Computed values

Within HSE06 hybrid DFT, Ru2Ge (Pnma) is found to have a calculated bandgap energy of 0.00 eV. IrCoVSi3 (R3m) ((1+1) SL) was studied in r2SCAN meta-GGA, where its DOS near E_F (about ±0.4 eV) equals 0.555 states/eV per atom. Within GGA-PBEsol, ZrSrAs2 (P6_3/mmc) is found to have a DOS near E_F (about ±0.4 eV) of 0.217 states/eV per atom. RuTaGe (Pnma) was studied in r2SCAN+SOC (remark: doubtful: it includes the strain energy of another functional's geometry), where its formation enthalpy equals -0.40 eV/atom. Within MACE-MPA-0 (machine-learned potential), MnWO4 (Cmcm) (remark: not the ground state) is found to have a VRH shear modulus G of 24.05 GPa, an E_VRH of 58.85 GPa, an ω_max(Γ) of the simulation cell of 895.9 cm⁻¹, a Poisson's ratio (Hill) of 0.224, an aggregate compressional wave velocity V_P of 3.568 km s⁻¹ and a transverse sound velocity v_t of the polycrystalline aggregate of 2.129 km s⁻¹. Within SevenNet-l3i5 (machine-learned potential), NiCoVSi3 (R3m) is found to have a volume per atom of 13.4 A^3/atom. Within HSE06 hybrid DFT, In2AuCuPd6 (P-1) ((2+2) SL) is found to have a formation enthalpy of -0.51 eV/atom. Within OFR2, BaRh3Pb2 (P6/mmm) (remark: doubtful: it includes the strain energy of another functional's geometry) is found to have a formation enthalpy of -0.25 eV/atom. AlAg (P2_1/m) was studied in r2SCAN meta-GGA, where its volume per atom equals 16.8 A^3/atom. Experimentally, AlAg (R-3m) has a volume of 17.18 Å³/atom (diffraction). Within DFT-LDA, CoRuIrMgC (Pmmm) ((1+1) SL) is found to have a DOS near E_F (about ±0.4 eV) of 0.809 states/eV per atom. Within GGA-PBEsol, Sr2Sb2O4BrCl (Pm) ((1+1) SL) is found to have a calculated bandgap energy of 3.27 eV. Pb2CaTe3 (Immm) was studied in r2SCAN meta-GGA, where its volume per atom equals 34.3 A^3/atom. Within MACE-MPA-0 (machine-learned potential), Y2La2PTeSe2 (P2/m) ((2+2) SL) is found to have a volume per atom of 27.3 A^3/atom. Within GGA-PBEsol, rock-salt CdTe (Fm-3m) is found to have a DOS near E_F (about ±0.4 eV) of 0.440 states/eV per atom. Within HSE06 hybrid DFT, AuCuAgI4 (I-4) is found to have a calculated bandgap energy of 0.00 eV. Within r2SCAN meta-GGA, Au2YLaO4 (P-3m1) ((1+1) SL) (remark: doubtful) is found to have a reciprocal of the direction-averaged inverse hole effective mass of 1.314 m₀. A freestanding sheet of SnPbSe2 (parallel bilayer, Pb-on-Sn stacking) was studied in DFT-LDA, where its DOS near E_F (about ±0.2 eV) equals 0.296 states/eV per atom. Within PET-OMat-S (machine-learned potential), Ni6SrBa (R-3m) ((1+1) SL) is found to have a formation enthalpy of -0.02 eV/atom. Within r2SCAN+SOC, AlInTiHf (P4mm) is found to have a formation enthalpy of -0.34 eV/atom. Within GGA-PBEsol, NiSnSb2 (P3m1) is found to have a formation enthalpy of 0.12 eV/atom. Within MS0, PdPtFe2Si2 (P4mm) is found to have a magnetization M of 0.63 μB/atom. BiNbTi (P4/nmm) was studied in rSCAN (remark: doubtful: the average over energy may be far from the value at the Fermi level itself, and can even change the other way), where its DOS near E_F (about ±0.4 eV) equals 0.626 states/eV per atom. Within GGA-PBEsol, Mg2GeSiN4 (I-4) is found to have an electron effective mass m* of 0.35 m₀. EuLiTeF (P4/nmm) was studied in PBEsol+U, where its largest atomic spin magnetic moment equals 6.745 μB.